Computed values

Al2NP [R3m, rhombohedral]
functional: PBE+D3(BJ)
second-order elastic constant C44: 51.16 GPa
νH: 0.285
empirically estimated Vickers hardness: 8.711 GPa
longitudinal wave velocity of the polycrystalline aggregate: 8.338 km/s
S-wave velocity of the polycrystalline material: 4.570 km/s
θD^el: 616.9 K

ordered GaP0.25As0.75 [P-43m, cubic]
functional: DFT-PBEsol
second-order elastic constant C44: 57.67 GPa
νH: 0.241
empirically estimated Vickers hardness: 6.867 GPa
longitudinal wave velocity of the polycrystalline aggregate: 5.145 km/s
S-wave velocity of the polycrystalline material: 3.004 km/s
θD^el: 353.9 K

InNaF2 [R-3m, rhombohedral]
functional: DFT-PBEsol
second-order elastic constant C44: 19.88 GPa
νH: 0.323
longitudinal wave velocity of the polycrystalline aggregate: 3.973 km/s
S-wave velocity of the polycrystalline material: 2.030 km/s
θD^el: 273.6 K

Zn5Y [P6/mmm, hexagonal]
functional: PET-OMAD-S (machine-learned potential)
second-order elastic constant C44: 58.32 GPa
νH: 0.261
longitudinal wave velocity of the polycrystalline aggregate: 4.675 km/s
S-wave velocity of the polycrystalline material: 2.658 km/s
θD^el: 347.4 K

ordered Ta0.5Nb0.5N [P-6m2, hexagonal]
functional: DFT-PBEsol
second-order elastic constant C44: 244.8 GPa
νH: 0.218
longitudinal wave velocity of the polycrystalline aggregate: 7.568 km/s
S-wave velocity of the polycrystalline material: 4.543 km/s
θD^el: 680.1 K

rocksalt lead(II) telluride
functional: DFT-PBEsol
second-order elastic constant C44: 14.85 GPa
νH: 0.248
longitudinal wave velocity of the polycrystalline aggregate: 3.130 km/s
S-wave velocity of the polycrystalline material: 1.812 km/s
θD^el: 185.9 K
experiment: C44 13.43 GPa (single crystal, 303.2 K), Poisson's ratio 0.27 (cubic, 293 K, polycrystal average from single-crystal data), longitudinal speed of sound 2807 m/s, transverse speed of sound 1610 m/s (rock-salt, ultrasonic), Debye temperature 125 K (cubic, single crystal)

CuSrP [P63/mmc, hexagonal]
functional: PET-OMAD-S (machine-learned potential)
second-order elastic constant C44: 41.89 GPa
νH: 0.212
longitudinal wave velocity of the polycrystalline aggregate: 5.122 km/s
S-wave velocity of the polycrystalline material: 3.098 km/s
θD^el: 375.1 K

CuLi2As [P63/mmc, hexagonal]
functional: PET-OMAD-S (machine-learned potential)
second-order elastic constant C44: 23.64 GPa
νH: 0.212
longitudinal wave velocity of the polycrystalline aggregate: 4.921 km/s
S-wave velocity of the polycrystalline material: 2.976 km/s
θD^el: 400.8 K

AlRu2Ta [P4/mmm, tetragonal]
functional: MACE-MPA-0 (machine-learned potential)
second-order elastic constant C44: 120.8 GPa
νH: 0.289
longitudinal wave velocity of the polycrystalline aggregate: 6.223 km/s
S-wave velocity of the polycrystalline material: 3.392 km/s
θD^el: 458.4 K

face-centered cubic gold
functional: DFT-PBEsol
second-order elastic constant C44: 34.89 GPa
free-carrier plasma energy averaged over all directions: 8.930 eV
product of resistivity and electron mean free path, averaged over directions: 8.359 10⁻¹⁶ Ω m²
νH: 0.435
longitudinal wave velocity of the polycrystalline aggregate: 3.278 km/s
S-wave velocity of the polycrystalline material: 1.110 km/s
experiment: C44 41.95 GPa (fcc, single crystal, 300 K), plasma energy 9 eV (approximate, Drude plasma energy), Poisson's ratio 0.42 (hard drawn), longitudinal speed of sound 3240 m/s (293 K, hard drawn), transverse speed of sound 1.2 km/s (polycrystal, 295 K)

NaH [Fm-3m]
functional: DFT-PBE
second-order elastic constant C44: 22.37 GPa
νH: 0.175
longitudinal wave velocity of the polycrystalline aggregate: 5.894 km/s
S-wave velocity of the polycrystalline material: 3.700 km/s
θD^el: 501.4 K

full-Heusler SnNi2Ti
functional: DFT-PBEsol
second-order elastic constant C44: 79.13 GPa
νH: 0.389

ordered Si0.5Sn0.5 [P-6m2, hexagonal], (0001)-plane biaxial strain: +2.25%
functional: DFT-PBEsol
second-order elastic constant C44: 27.51 GPa
E_strain: 11.10 meV/atom
mean in-plane stress (negative in compression): 2.951 GPa
νH: 0.227
longitudinal wave velocity of the polycrystalline aggregate: 4.723 km/s
S-wave velocity of the polycrystalline material: 2.808 km/s

akimotoite (MgSiO3) [R-3]
functional: PET-OMAD-S (machine-learned potential)
second-order elastic constant C44: 103.3 GPa
highest Gamma-point phonon wavenumber of the calculated cell: 774.0 cm-1
νH: 0.238
longitudinal wave velocity of the polycrystalline aggregate: 9.814 km/s
S-wave velocity of the polycrystalline material: 5.753 km/s
θD^el: 918.1 K
experiment: C44 106 GPa (ilmenite structure, 298 K), Poisson's ratio 0.24 (akimotoite), longitudinal speed of sound 10.1 km/s (ilmenite, 298 K, isotropic average from elastic moduli), transverse speed of sound 5.84 km/s (Brillouin scattering), Debye temperature 943 K (ilmenite, 298 K, from elastic constants, from room-temperature elastic moduli)

beryllium [P63/mmc, hexagonal]
functional: DFT-PBEsol
second-order elastic constant C44: 165.4 GPa
νH: 0.053
longitudinal wave velocity of the polycrystalline aggregate: 13.27 km/s
S-wave velocity of the polycrystalline material: 9.118 km/s
θD^el: 1487 K
experiment: C44 165.5 GPa (hexagonal), Poisson's ratio 0.032 (polycrystal, 295 K), longitudinal speed of sound 12890 m/s (293 K), transverse speed of sound 8.88 km/s (polycrystal, 295 K), Debye temperature 1000 K (hexagonal, mean characteristic temperature)

B2NP [P3m1, trigonal]
functional: PET-OMat-S (machine-learned potential)
second-order elastic constant C44: 162.9 GPa
νH: 0.167
empirically estimated Vickers hardness: 27.08 GPa
longitudinal wave velocity of the polycrystalline aggregate: 11.95 km/s
S-wave velocity of the polycrystalline material: 7.558 km/s
θD^el: 1199 K

ordered Cd0.5Zn0.5S0.5Se0.5 [P3m1, trigonal]
functional: Stillinger-Weber (force field)
second-order elastic constant C44: 33.80 GPa
νH: 0.282
longitudinal wave velocity of the polycrystalline aggregate: 4.771 km/s
S-wave velocity of the polycrystalline material: 2.628 km/s
θD^el: 304.0 K

half-Heusler NiMgSb [F-43m, cubic]
functional: DFT (LDA)
second-order elastic constant C44: 51.24 GPa
νH: 0.279
longitudinal wave velocity of the polycrystalline aggregate: 5.145 km/s
S-wave velocity of the polycrystalline material: 2.851 km/s
θD^el: 363.2 K

WGeTa [I4mm, tetragonal]
functional: SevenNet-l3i5 (machine-learned potential)
second-order elastic constant C44: 96.29 GPa
νH: 0.379
longitudinal wave velocity of the polycrystalline aggregate: 4.662 km/s
S-wave velocity of the polycrystalline material: 2.060 km/s
θD^el: 272.3 K

SnCuNi [I4mm, tetragonal]
functional: MACE-MPA-0 (machine-learned potential)
second-order elastic constant C44: 47.90 GPa
νH: 0.364

Al2TaTi [P4/mmm, tetragonal]
functional: PET-OMAD-S (machine-learned potential)
second-order elastic constant C44: 117.8 GPa
νH: 0.278
longitudinal wave velocity of the polycrystalline aggregate: 5.495 km/s
S-wave velocity of the polycrystalline material: 3.045 km/s
θD^el: 400.2 K

W2Ti [P-3m1, trigonal]
functional: MACE-MPA-0 (machine-learned potential)
second-order elastic constant C44: 111.7 GPa
νH: 0.331
longitudinal wave velocity of the polycrystalline aggregate: 5.164 km/s
S-wave velocity of the polycrystalline material: 2.594 km/s
θD^el: 343.1 K

BaAlSiH [P3m1]
functional: PET-OMAD-S (machine-learned potential)
second-order elastic constant C44: 41.22 GPa
νH: 0.200
longitudinal wave velocity of the polycrystalline aggregate: 4.998 km/s
S-wave velocity of the polycrystalline material: 3.059 km/s
θD^el: 368.3 K

AlScAs2 [P-4m2, tetragonal]
functional: PET-MAD-S 1.6 (machine-learned potential)
second-order elastic constant C44: 6.37 GPa
νH: 0.413

W2AlN [P63/mmc]
functional: PET-OMAD-S (machine-learned potential)
second-order elastic constant C44: 94.89 GPa
νH: 0.330
longitudinal wave velocity of the polycrystalline aggregate: 5.283 km/s
S-wave velocity of the polycrystalline material: 2.660 km/s
θD^el: 381.3 K

WSiC2 [P3m1]
functional: PET-MAD-S 1.6 (machine-learned potential)
second-order elastic constant C44: 72.50 GPa
νH: 0.308
longitudinal wave velocity of the polycrystalline aggregate: 6.692 km/s
S-wave velocity of the polycrystalline material: 3.526 km/s
θD^el: 521.0 K

Be2PbP2 [P-3m1, trigonal]
functional: PET-MAD-S 1.6 (machine-learned potential)
second-order elastic constant C44: 26.67 GPa
νH: 0.275
longitudinal wave velocity of the polycrystalline aggregate: 4.692 km/s
S-wave velocity of the polycrystalline material: 2.616 km/s
θD^el: 336.6 K

ordered Hg0.5Zn0.5S [R3m, rhombohedral]
functional: PET-OMAD-S (machine-learned potential)
second-order elastic constant C44: 21.11 GPa
νH: 0.345
longitudinal wave velocity of the polycrystalline aggregate: 3.926 km/s
S-wave velocity of the polycrystalline material: 1.911 km/s
θD^el: 227.8 K

HfSiC2 [P-4m2], +1.5% biaxial strain in the (001) plane
functional: DFT-PBEsol
second-order elastic constant C44: 30.81 GPa
E_strain: 4.439 meV/atom
mean in-plane stress (negative in compression): 3.610 GPa
νH: 0.373
longitudinal wave velocity of the polycrystalline aggregate: 5.564 km/s
S-wave velocity of the polycrystalline material: 2.501 km/s

B2 AgY
functional: DFT-PBEsol
second-order elastic constant C44: 38.18 GPa
νH: 0.329
longitudinal wave velocity of the polycrystalline aggregate: 4.013 km/s
S-wave velocity of the polycrystalline material: 2.028 km/s
θD^el: 238.1 K
experiment: C44 37.2 GPa (300 K, experiment quoted from Morris et al. 2004)

GaInAs2 [P-4m2]
functional: DFT-PBEsol
second-order elastic constant C44: 40.73 GPa
νH: 0.278
empirically estimated Vickers hardness: 4.774 GPa
longitudinal wave velocity of the polycrystalline aggregate: 4.343 km/s
S-wave velocity of the polycrystalline material: 2.407 km/s
θD^el: 271.4 K

AlAgLi2 [F-43m, cubic]
functional: DFT-PBEsol
second-order elastic constant C44: 53.09 GPa
νH: 0.268
longitudinal wave velocity of the polycrystalline aggregate: 4.891 km/s
S-wave velocity of the polycrystalline material: 2.752 km/s
θD^el: 369.6 K